{"formula": "calcium yttrium chromium oxide (CaY2CrO6)", "sg": "R-3, No. 148", "xc": "r²SCAN", "magnetic moment per atom [μB per atom]": 0.2}
{"formula": "SeS2", "sg": "C2, No. 5", "case": "+2% biaxial strain parallel to (010), zero out-of-plane strain", "xc": "PBE+D3(BJ)", "calculated band gap Eg [eV]": 1.2}
{"formula": "Ba4Sc2Fe2O9", "sg": "Fmmm", "xc": "r²SCAN", "magnetic moment per atom [μB per atom]": 0.0}
{"formula": "PbTiO2Te", "sg": "I4mm", "case": "at 10 GPa", "xc": "PET-OMAD-S (machine-learned potential)", "average volume per atom [Å3/atom]": 16}
{"formula": "MoWSe6", "sg": "P4mm", "xc": "PET-OMAD-S (machine-learned potential)", "remark": "doubtful: it relaxed to a cell whose proportions differ from the given one's by over 8%", "average volume per atom [Å3/atom]": 32}
{"formula": "NbWMo2Ge8", "sg": "Pmmm", "xc": "GGA-PBE", "lowest q = 0 optical phonon frequency ν_opt (minus sign if imaginary) [1/cm]": 116.0}
{"formula": "intermetallic EuMg2Bi2", "sg": "P-3m1, No. 164", "xc": "GGA-PBEsol", "calculated band gap Eg [eV]": 0.0, "experimental value": "band gap = 0.3 eV (powder, thermal gap from Arrhenius fit of intrinsic resistivity)"}
{"formula": "SnGeO2", "sg": "P4mm, No. 99", "xc": "vdW-DF-C09", "average volume per atom [Å3/atom]": 16}